Calculated properties

With GGA-PBEsol, we obtain for L21 NbFe2Ga a bulk modulus B of 237 GPa. Calculations on In3Y2SbTe6 (Cm) with GGA-PBEsol yield an average nearest-neighbor distance around Y (CN = 6) of 3.063 Å and an average nearest-neighbor distance around Sb (CN = 6) of 3.061 Å. Calculations on SrMgZnGa2 (I-4m2) with GGA-PBEsol yield a bulk modulus B of 51 GPa. Calculations on Li2MgSnSe4 (I-4) with DD-RSH-CAM yield a calculated min. direct gap of 3.438 eV. Experimentally, Li2MgSnSe4 (orthorhombic diamond-like, Pmn21) has a band gap of 2.62 eV (powder, 300 K, UV-vis-NIR diffuse reflectance). With N12, we obtain for HgZn3STe3 (R3m) a minimum optical phonon frequency ω_min at the Γ point (imaginary modes negative) of 24.17 cm-1. Calculations on PtPdCoNi (Imma) with HSE yield a net magnetization of 1.06 μ_B/atom. With GGA-PBEsol, we obtain for SrPbSO6 (P312) a C13 of 48.49 GPa, a C33 of 109.8 GPa, a C44 of 36.83 GPa, an isotropic Poisson ratio (VRH) of 0.316, a vL (polycrystal) of 5.129 km s⁻¹ and a transverse acoustic velocity vT in polycrystalline form of 2.660 km s⁻¹. Calculations on Mo4S3Se2Te3 (P3m1) with r²SCAN+rVV10 yield a lattice constant a of 3.336 Å, a lattice constant c of 26.59 Å, a volumetric mass density of 6.615 g cm⁻³ and an average nearest-neighbor distance of 2.546 Å. With r²SCAN, we obtain for In2GaAl2As5 (I-4m2) (remark: doubtful) an ε(0) of 12.8. Calculations on Na2LaBiS4 (P2/m) with PET-OMat-S (machine-learned potential) yield a formation energy from the elements of -1.31 eV atom⁻¹. Calculations on Hf2SiN (Immm) with PBEsol+SOC yield an average DOS within approximately ±0.2 eV of the Fermi level of 0.490 states/eV per atom. Calculations on Li2AlBSe4 (I-4) with GGA-PBEsol yield a minimum optical phonon frequency ω_min at the Γ point (imaginary modes negative) of 75.51 cm-1, a relative permittivity εr (electronic contribution, averaged over directions) of 5.702, a n_avg (long-wavelength limit, mean over directions) of 2.388 and an optical birefringence (extraordinary minus ordinary) of 0.052. Calculations on NaRhSe2 (R-3m) with evGW0@r²SCAN yield a calculated min. direct gap of 1.487 eV. With r²SCAN+SOC, we obtain for Zr2Ge (I4/mcm) a formation energy from the elements of -0.82 eV atom⁻¹. With HISS, we obtain for VGeO4 (I-4) (-2% uniaxial strain along [001]) a largest on-site spin moment of 0.799 μ_B, a total energy per atom referenced to zero strain of 1.159 meV atom⁻¹ and an axial stress under uniaxial loading (tensile positive) of -0.959 GPa. Calculations on Ba2SiO4 (Fddd) with AM05 yield a calculated min. direct gap of 4.319 eV.